With DFT (PBEsol), we obtain for GaAl<sub>2</sub>P<sub>2</sub>Sb [I-4m2, tetragonal] (uniaxially strained by -2.4% along [001]) a computed smallest direct gap of 0.895 eV.
Calculations on SrCaI<sub>4</sub> (strontium calcium iodide) [P2/m, monoclinic] (ε<sub>biax</sub> = +1% in the (100) plane) with rev-vdW-DF2 yield a computed smallest direct gap of 3.434 eV.
With HSE06 hybrid DFT, we obtain for Cu<sub>2</sub>CdTiS<sub>4</sub> (copper cadmium titanium sulfide) [I-42m, tetragonal] (uniaxially strained by -1% along [100]) a computed smallest direct gap of 1.832 eV.
Calculations on In<sub>2</sub>AlP<sub>2</sub>As [I-4m2, tetragonal] (ε<sub>biax</sub> = +0.8% in the (001) plane) with MN15-L yield a computed smallest direct gap of 1.615 eV.
Calculations on Cu<sub>2</sub>GaBS<sub>4</sub> [I-4, tetragonal] with rev-vdW-DF2 yield a computed smallest direct gap of 1.691 eV.
With B1WC, we obtain for LiHfRhSi [F-43m] a computed smallest direct gap of 2.870 eV.
Calculations on Bi2OS2 [P4/nmm] with HSE12+SOC yield a computed smallest direct gap of 0.685 eV. In the lab, it shows an optical gap of 0.99 eV (from a Tauc plot that assumes a direct transition, at an unstated temperature, by diffuse reflectance, on a powder).
Calculations on Ca<sub>2</sub>Cd<sub>3</sub>Se<sub>4</sub>Te [Cm, monoclinic] (uniaxially strained by +1.5% along [100]) with DFT-LDA yield a computed smallest direct gap of 1.093 eV.
With PBEsol+D3(BJ), we obtain for cubic magnesium dioxide (-1.5% (001) biaxial strain, out-of-plane dimension fixed) a computed smallest direct gap of 4.237 eV. In experiments on MgO2 (Pa-3), the optical gap is 4.41 eV (nanostructure, UV-Vis absorption).
Calculations on lithium potassium sulphate [F-43m, cubic] with SCAN0 yield a computed smallest direct gap of 7.604 eV.
With DD-PBE0, we obtain for intermetallic LiZrPtIn [F-43m, cubic] (ε<sub>biax</sub> = +2% in the (001) plane) a computed smallest direct gap of 1.704 eV.
Calculations on ScZnAlO<sub>4</sub> (scandium zinc aluminum oxide) [R3m, rhombohedral] (-3.6% uniaxial deformation along [0001], cell otherwise fixed) with PBEsol+U yield a computed smallest direct gap of 3.805 eV.
Calculations on BaMg<sub>2</sub>P<sub>2</sub> (barium magnesium phosphide) [Fddd, orthorhombic] with DFT-LDA yield a computed smallest direct gap of 0.822 eV.
With DD-PBE0, we obtain for CsNa<sub>2</sub>BiBr<sub>6</sub> (cesium sodium bismuth bromide) [R3, rhombohedral] a computed smallest direct gap of 5.582 eV.
With HSE06 hybrid DFT, we obtain for Mg<sub>2</sub>Hg<sub>2</sub>ZnS<sub>5</sub> (magnesium mercury zinc sulfide) [R3m, rhombohedral] (same cell size and shape as Cd<sub>2</sub>Hg<sub>2</sub>ZnS<sub>5</sub>) a computed smallest direct gap of 1.396 eV.
With HSE06 hybrid DFT, we obtain for CaZnSi2N4 [I-4] a computed smallest direct gap of 4.412 eV.